Simulation summary

* zircon ErVO4: BLYP E_f -3.2 eV/atom
* AlB2-type ScB2: r2SCAN+D3 E_f -0.9 eV/atom; vs lab value: formation enthalpy -307 kJ/mol (298 K, solute-solvent drop calorimetry)
* chalcopyrite CuGaS2 (I-42d): PBE orientation-averaged shear modulus G 36.2 GPa, orientation-averaged Young's modulus 93.6 GPa, isotropic Poisson's ratio 0.293, second-order elastic constant C11 105 GPa, second-order elastic constant C12 59.9 GPa, second-order elastic constant C13 60.7 GPa
* body-centered tetragonal NbO2 (#88): r2SCAN theoretical bandgap energy 0.7 eV; vs lab value: band gap 0.88 eV
* hexagonal GaS, structure relaxed with r2SCAN+rVV10: PBEsol (remark: on the structure from r²SCAN+rVV10, of the electrons alone, at long wavelengths) real part of the refractive index 2.54, optical anisotropy Δn 0.351; vs lab value: refractive index 2.715 (at 633 nm)
* orthorhombic TiPd martensite: B3LYP (remark: in its own antiferromagnetic order) net magnetic moment μ 0.0 μB per atom
* perovskite BaZrS3 (#62): HSEsol cell volume per atom 24 Å^3/atom
* brownmillerite-type Sr2Co2O5 (#46): rev-vdW-DF2 net magnetic moment μ 0.1 μB per atom
* cubic BSb, structure relaxed at the r²SCAN level: HSE06 theoretical bandgap energy 1.2 eV
* corundum-type Mg4Ta2O9: optB88-vdW theoretical bandgap energy 4.2 eV
* pyrite-type NiS2: B3LYP spin magnetic moment of Ni 1.48 μ_B; vs lab value: ordered moment 1.17 μB (for Ni, 4.2 K, neutron powder diffraction)
* K2Ce(PO4)2 (I41/amd), on the r2SCAN structure: PBE0 theoretical bandgap energy 3.9 eV; vs lab value: K2Ce(PO4)2 (P21/c): band gap 2.46 eV (optical absorption)
* Mg2Pb (#225): revPBE cell volume per atom 28 Å^3/atom; vs lab value: volume 26.62 Å³/atom (diffraction)
* Nd4InSbS9 (#96): SCAN length of lattice vector a 10.172 Å, c 27.980 Å; vs lab value: a = 10.072, c = 27.829 Å (293 K, diffraction)
* LiNiPO4 (Pnma): PBEsol (remark: in its own antiferromagnetic order) net magnetic moment μ 0.0 μB per atom
* chalcopyrite CuGaTe2: optB88-vdW E_f -0.3 eV/atom; vs lab value: formation enthalpy -168.2 kJ/mol